We ran MACE-MPA-0+D3(BJ) (machine-learned potential) on spinel cadmium indium oxide and found that its volume is 14.2 Å³/atom. Experimentally, it has a volume of 13.75 Å³/atom (diffraction).
We ran DFT (LDA) on alpha-plumbous oxide and found that its lowest optical phonon at the zone centre (negative if imaginary) is 91.03 cm⁻¹.
We ran RPA@r2SCAN on RhGe2 (rhodium germanide) in I4/mcm (remark: doubtful: it includes the strain energy of another functional's geometry) and found that its formation energy is -0.26 eV/atom.
When β-gold monoselenide in C2/m is calculated with r2SCAN+D3(BJ), the volume is 23.5 Å³/atom. Experiment gives it a volume of 23.02 Å³/atom (diffraction).
We ran hybrid DFT (HSE06) on niobium digermanide in Fddd and found that its elastic Debye temperature is 468.7 K.
We ran hybrid DFT (HSE06) on Ba3La intermetallic in Cmmm (lattice parameters set to Ba3Sr values) and found that its density of states within about 0.2 eV of the Fermi level is 1.272 states/eV per atom and its mean Fermi velocity is 2.225 10⁵ m/s.
We ran DFT-PBEsol on ordered Mg0.25Cd0.5Hg0.25Te in P-42m (remark: without LO-TO splitting) and found that its highest zone-center phonon is 246 cm-1.
When Nb3W2Mo2 intermetallic in R-3m is calculated with hybrid DFT (HSE06), the calculated band gap is 0.00 eV.
When potassium diiodoaurate(I) in P6_3/mmc is calculated with DFT-PBEsol, the volume is 54.3 Å³/atom.
We ran DFT (r2SCAN) on IrPd5As (iridium palladium arsenide) in P4/mmm and found that its density is 12.17 g/cm³, its mean distance to the nearest neighbour is 2.579 Å, its lattice constant a is 3.934 Å, its lattice constant c is 7.045 Å and its mean distance from the Ir site to its 12 nearest neighbours is 2.790 Å.
When ordered Mg0.2Hg0.2Zn0.6S in R3m is calculated with DFT-PBEsol, the elastic Debye temperature is 282.4 K.
When IrCu2 in Immm is calculated with r2SCAN+SOC, the volume is 12.6 Å³/atom.
We ran hybrid DFT (HSE06) on AsB4PSb2 in Pmm2 (at 6 gigapascals) and found that its longest distance from P to its first shell of neighbours is 2.019 Å and its change in volume is -4.145 %.
We ran PET-OMat-S (machine-learned potential) on AlNi3Pt4 in I4/mmm and found that its bulk modulus is 207 GPa.
When Sc3ZrSn2 intermetallic in P-4m2 is calculated with DFT (r2SCAN), the volume is 23.7 Å³/atom.
When YMnFeSi2 in I-4m2 is calculated with DFT-PBEsol, the volume is 14.9 Å³/atom.
When AgSSbSe2 in Cmc2_1 is calculated with DFT (r2SCAN) (remark: doubtful: the cell and its end members may not have kept one structure), the energy of mixing from AgSbSe3 and AgSbS3 in the Cmcm structure is 10.90 meV/atom.
We ran r2SCAN+D3(BJ)-ATM on LiMg2AlO4 (lithium magnesium aluminum oxide) in I-42m (remark: doubtful) and found that its hole mass (harmonic mean over directions) is 3.669 m_e.
When W2AgRh intermetallic in Pmm2 is calculated with DFT-PBEsol, the volume is 15.1 Å³/atom.
When VWCN in P3m1 (+1.6% uniaxial strain along [11-20]) is calculated with DFT (r2SCAN) (remark: doubtful: the differences between the cells may be largely numerical noise or rounding), the Drude plasma energy (mean over directions) is 1.983 eV and the resistivity times mean free path, ρλ (mean over directions) is 40.10 10⁻¹⁶ Ω m².
We ran hybrid DFT (HSE06) on beta′-MoO3 in P21/c (+4.5% shear strain between [010] and [001]) and found that its calculated band gap is 2.88 eV. When unstrained MoO3 (Pnma) is measured, the band gap is 2.8 eV (powder, diffuse reflectance).
We ran r2SCAN-L on Ta2WAl intermetallic in Fm-3m and found that its density of states within about 0.2 eV of the Fermi level is 1.136 states/eV per atom and its mean Fermi velocity is 2.529 10⁵ m/s.
We ran DFT (r2SCAN) on Au2B in Pnnm and found that its volume is 15.5 Å³/atom.
We ran DFT (LDA) on ZrPd3 in I4/mmm and found that its density of states within about 0.2 eV of the Fermi level is 0.388 states/eV per atom and its mean Fermi velocity is 4.805 10⁵ m/s.